Simulation summary

1. SnBr4 in P21/c, at 4 GPa: r2SCAN+D3(BJ) lattice constant a 9.513 Å, lattice constant b 6.429 Å, lattice constant c 9.607 Å, density 5.053 g/cm³, mean distance to the nearest neighbour 2.437 Å, shortest distance from Br to its first shell of neighbours 2.433 Å; vs experimental value: SnBr4 (P21/c): a = 10.59, b = 7.1, c = 10.66 Å (diffraction, on the paper's own axes); SnBr4 (P21/c) at ambient pressure: density 3.7 g/cm³ (298 K)